DFT results

## MgLaAg2Cu2 [P-3m1]
r2SCAN+D3(BJ) results
atomic volume: 19.3 A^3/atom

## NbPd2Cu [P4/mmm]
DFT (r2SCAN) results
net spin moment: 0.49 μB/atom

## CaMg3Se4 [Cm], -1.2% uniaxial strain along [010]
r2SCAN+D3(BJ) results
computed minimum direct band gap: 3.290 eV

## hexagonal diamond silicon [P6_3/mmc]
TPSS results
computed VBM–CBM gap: 0.55 eV
experiment: band gap = 1.2 eV (4-layer polytype, optical transmission)

## Mn2CoIn [F-43m], -1% biaxial strain in the (111) plane
CHGNet 0.3.0 (machine-learned potential) results
remark: not the ground state
lowest ω_opt(Γ) (< 0 if imaginary): 124.8 cm^-1

## Hf2ZrTiO8 [Cmm2], +2.4% biaxial strain in the (001) plane, other dimensions held
DFT (r2SCAN) results
E(ε) − E(0): 19.14 meV atom⁻¹
mean in-plane stress σ∥ (positive = tensile): 9.913 GPa

## WV2TaC4 [Pmm2]
hybrid DFT (HSE06) results
E_f: -0.39 eV/atom

## MnP-type nickel monosilicide [Pnma], +4.5% biaxial strain in the (001) plane, other dimensions held
HSE12s results
remark: doubtful: it relaxed to a cell whose proportions differ from the given one's by over 8%
computed VBM–CBM gap: 0.00 eV
experiment: unstrained NiSi (Pnma): band gap = 0 eV (metallic, no gap)

## In4BiSb2Se [I-42m], +2% biaxial strain in the (100) plane
DFT (r2SCAN) results
lowest ω_opt(Γ) (< 0 if imaginary): 34.52 cm^-1

## Ta2Sb3As [P1]
DFT-PBEsol results
atomic volume: 20.9 A^3/atom

## BaHgSbH [P4/nmm]
PBEsol+D3(BJ) results
electronic density of states near the Fermi level (within about 0.2 eV): 0.179 states/eV per atom

## LiSrN [P4_2/mmc]
DFT (r2SCAN) results
computed VBM–CBM gap: 0.66 eV